crystal  symmetry  case  functional  remark  result  expt.
GeSb$_2$Te$_4$  R$\bar{3}$m  (10$\bar{1}$1)-oriented surface, 11.0 Å film  PBEsol  -  calculated band gap 0.00 eV  -
ScGaSi$_2$O$_7$  C2  -  PBEsol  -  transverse speed of sound in a polycrystal 4.253 km/s; elastic Debye temperature 639.6 K  -
intermetallic NbNi$_2$Al  P4/mmm  gold dopant on a nickel site, 25% Au  r²SCAN  -  lattice constant a 2.819 Å; lattice constant c 6.946 Å; mean distance from the doped site to its 13 nearest neighbours 2.788 Å; change in volume per atom 7.428 %  -
WMoS2Se2  C2/m  sheet, 1 layer  rev-vdW-DF2  doubtful  ionization energy 5.30 eV  -
Ni3Fe  P4/nmm  (100) surface, 4.9 Å film  PBEsol  -  net moment 1.22 μB/atom  -
LiLa$_2$ReO$_6$ (lithium lanthanum rhenium oxide)  P2$_1$/c  -  r²SCAN  -  calculated widest gap near the Fermi level 1.839 eV; calculated gap between filled and empty levels 0.226 eV  -
CuO (copper oxide)  P4$_2$/mmc  gallium dopant on a copper site, 1 in 16  r2SCAN+SOC  doubtful: it includes the strain energy of another functional's geometry  substitution energy -1.50 eV  -
intermetallic VFe$_4$Pt$_5$  P4/mmm  -  SevenNet-l3i5 (machine-learned potential)  -  shear modulus (Hill average) 64.88 GPa; Young's modulus (Hill average) 177.3 GPa; elastic constant C11 309.0 GPa; elastic constant C12 141.8 GPa; elastic constant C13 193.7 GPa; elastic constant C33 341.9 GPa  -
HfRu$_2$Ge (hafnium ruthenium germanide)  Fm$\bar{3}$m  lead dopant on a germanium site, 1 in 8  r2SCAN+rVV10  -  density of states within about 0.4 eV of the Fermi level 0.191 states/eV per atom  -
MgZrSb (magnesium zirconium antimonide)  P4/nmm  -  PBEsol  -  energy of formation -0.59 eV/atom  -
BaZrO$_3$ (barium zirconium oxide)  I4/mcm  -  MGGAC  -  calculated widest gap near the Fermi level 4.046 eV; calculated gap between filled and empty levels 4.046 eV  BaZrO3 (Pm-3m): band gap = 5.02 eV (powder, diffuse reflectance)
Sc$_2$AsSe  -  (11$\bar{2}$0)-oriented slab, about 10 Å thick ({110} on the underlying cubic axes), with Bi for the outermost Sc  HSE06  -  work function 3.49 eV  -
intermetallic Zr$_3$Fe  P4/mmm  zinc dopant on an iron site, 1 in 8  PBEsol  -  density of states within about 0.4 eV of the Fermi level 1.064 states/eV per atom; spin polarisation near the Fermi level -1.19 %; largest spin moment on one atom 0.865 μB  -
BaNi2Ga2  I4/mmm  (100) surface, 8.3 Å film  r²SCAN  -  mean distance to the nearest neighbour 2.579 Å; distance between the film's outermost nuclei 6.486 Å; shortest distance between two atoms 2.389 Å  -
intermetallic CaNi$_4$Al$_8$  C2/m  neutral aluminum monovacancy (14-fold site), 26-atom cell, from the pure elements  HSE06  doubtful: it includes the strain energy of another functional's geometry  defect formation energy 1.90 eV  -
LiGeSe$_2$  P$\bar{1}$  bismuth dopant on a germanium site (site 3 of 3), 1 in 6  HSE06  doubtful  calculated widest gap near the Fermi level 0.765 eV  undoped LiGeSe2 (P-1): band gap = 2.08 eV (UV-visible-NIR diffuse reflectance)
AlIn$_2$B$_3$P$_3$Sb$_3$  P31m  -  BEEF-vdW  -  energy of formation 0.08 eV/atom  -
BaCoRhGe2  I-4m2  (100) surface, 8.1 Å film  r²SCAN  -  work function 3.48 eV  -
fluorite-type PtSn$_2$  -  (110)-oriented surface, 9.1 Å film  r2SCAN+SOC  -  work function 4.49 eV  -
ThCr2Si2-type LaCo2P2  I4/mmm  (101) surface, 3.5 Å film  PBEsol  -  work function 4.54 eV  -
TaTe$_4$ (tantalum telluride)  Cccm  chromium dopant on a tantalum site, 1 in 8  PBEsol  doubtful: the moment doesn't fit the electron count, so bands are partly filled on this k-mesh  net spin moment of the cell 1.145 μB; largest spin moment on one atom 1.055 μB  -
intermetallic MgIrCuAl  F$\bar{4}$3m  -  MS-B86bl  doubtful: the k-mesh, or the interpolation on it, may be too coarse  density of states within about 0.4 eV of the Fermi level 0.367 states/eV per atom  -
Ti2NbNi3Cu3Al3  Imm2  -  PBEsol  -  energy of formation -0.44 eV/atom  -
intermetallic Pt$_2$CuAl  P4/mmm  lithium dopant on a platinum site, 1 in 16  BEEF-vdW  doubtful: it includes the strain energy of another functional's geometry  substitution energy 0.51 eV  -